Computed values

ordered PbHf₀.₅Ti₀.₅O₃ (space group Pmm2), -1% biaxial strain in the (100) plane
functional: DFT-PBEsol
V/N: 13.1 Å³/atom

β-Sn (space group I41/amd), at 3 GPa
functional: PET-OMat-S (machine-learned potential)
V/N: 26.8 Å³/atom
expt.: Sn (I41/amd) at ambient pressure: volume 27.05 Å³/atom (diffraction)

bcc indium metal
functional: DFT-PBEsol
V/N: 25.4 Å³/atom
expt.: In (I4/mmm): volume 25.49 Å³/atom (diffraction)

NiAs-type palladium monoantimonide
functional: SevenNet-0 (machine-learned potential)
V/N: 21.1 Å³/atom
expt.: volume 20.10 Å³/atom (diffraction)

ordered In₀.₂₅Ga₀.₇₅Te (space group P3m1), +1% biaxial strain in the (0001) plane
functional: MACE-MPA-0+D3(BJ) (machine-learned potential)
V/N: 31.0 Å³/atom

6H-carborundum, started as P63mc
functional: DFT-PBE
V/N: 10.5 Å³/atom
expt.: volume 10.36 Å³/atom (6-layer polytype, diffraction)

orthorhombic calcium dichloride (space group Pnnm)
functional: PET-OMAD-S (machine-learned potential)
V/N: 27.7 Å³/atom
expt.: volume 28.09 Å³/atom (diffraction)

rubidium hexafluorophosphate (space group R-3)
functional: DFT (LDA)
V/N: 12.9 Å³/atom